First-principles data

zinc-blende magnesium sulfide by DFT-PBEsol -> V/N 22.5 Å^3/atom [experimental value: MgS (Fm-3m): volume 17.61 Å³/atom (diffraction)]
CoTaSi (space group F-43m, no. 216) by r2SCAN+rVV10 -> V/N 14.5 Å^3/atom
PbInAlMgO6 (space group R3, no. 146) by DFT-r2SCAN -> calculated lowest direct band-gap energy E_dir 1.987 eV
La5TiSe4 (space group I4/m) by rMS-RPBEl (remark: doubtful: it includes the strain energy of another functional's geometry) -> formation enthalpy -1.36 eV per atom
CdPb3S4 (space group Pmn21, no. 31) by PET-MAD-S 1.6 (machine-learned potential) (remark: without LO-TO splitting) -> ω_max(Γ) 256 1/cm
TlGaF6 (space group R-3) by vdW-DF-cx -> bulk modulus K 42 GPa
Sm2O2Se (space group P-3m1, no. 164) by HSEsol -> V/N 18.0 Å^3/atom [experimental value: volume 18.36 Å³/atom (diffraction)]
MgSb4O8 (space group P-1, no. 2), at the lattice parameters of MgBi4O8 by DFT-PBEsol -> strong-absorption onset (α = 10 μm⁻¹) 2.080 eV, optical reflectivity at a wavelength of 589 nm 29.65 %, refractive index at 589 nm 3.300, imaginary part of the refractive index at 589 nm 0.522, refractive index at 193 nm 1.683, imaginary part of the refractive index at 193 nm 1.423